DFT results

| Compound | Space group | Case | Theory | Remark | Result | measured |
|---|---|---|---|---|---|---|
| cubic Heusler Mn₃Ga | - | (001) in-plane biaxial strain of +0.5% | GGA-PBE | not the ground state | average v_F 1.493 10⁵ m/s; maximum atom-resolved spin moment 1.328 Bohr magnetons; E(ε) − E(0) 0.065 meV atom⁻¹; mean in-plane stress σ_∥ (positive = tensile) 0.385 GPa | unstrained Mn3Ga (I4/mmm): ordered moment 3 μB (powder, for Mn, neutron diffraction) |
| intermetallic MnNiBi₂ | P3̄m1, trigonal | - | GGA-PBE | doubtful | average v_F 4.779 10⁵ m/s | - |
| intermetallic AuIn | P4/mmm, tetragonal | +3% uniaxial strain parallel to [001] | GGA-PBE | doubtful | average v_F 11.07 10⁵ m/s | - |
| L12 YIn₃ | - | - | r2SCAN meta-GGA | doubtful | average v_F 6.804 10⁵ m/s | - |
| intermetallic FeNi | Pm3̄m, cubic | - | r2SCAN meta-GGA | doubtful | average v_F 2.993 10⁵ m/s | - |
| copper sulfide CuS | P4₂/mmc, tetragonal | 20 GPa | PBE+D3(BJ) | - | average v_F 6.680 10⁵ m/s | - |
| AuCu3-type LaPb₃ | - | (001) in-plane biaxial strain of +2% | GGA-PBEsol | doubtful | average v_F 5.274 10⁵ m/s; E(ε) − E(0) 4.331 meV atom⁻¹ | - |
| hexagonal close-packed Sr | - | - | r2SCAN meta-GGA | doubtful | average v_F 3.220 10⁵ m/s | - |
| ytterbium silicide YbSi | Cmcm, orthorhombic | - | WC | - | average v_F 0.713 10⁵ m/s | - |
| AgNS₂ | Imm2, orthorhombic | - | revTPSS | - | average v_F 4.679 10⁵ m/s | - |
| V₂CSi | R3̄m, rhombohedral | (0001) in-plane biaxial strain of +1.5% | GGA-PBEsol | - | average v_F 2.944 10⁵ m/s; E(ε) − E(0) 4.570 meV atom⁻¹; mean in-plane stress σ_∥ (positive = tensile) 4.255 GPa | - |
| intermetallic Ti₂PtCu | P4/mmm, tetragonal | - | r2SCAN+SOC | doubtful | average v_F 2.534 10⁵ m/s | - |
| niobium phosphide NbP | P6₃/mmc, hexagonal | atoms initially in the NiAs-type arrangement | RPBE | doubtful | average v_F 2.907 10⁵ m/s | - |
| Pt₂NBr | P4̄m2, tetragonal | at the lattice parameters of Pt₂NI | GGA-PBEsol | - | average v_F 1.938 10⁵ m/s | - |
| intermetallic Nb₃Sn | Pm3̄m, cubic | - | GGA-PBE | doubtful | average v_F 2.975 10⁵ m/s | - |
| intermetallic BaGd | Pm3̄m, cubic | - | GGA-PBE | - | average v_F 1.943 10⁵ m/s; maximum atom-resolved spin moment 7.102 Bohr magnetons | - |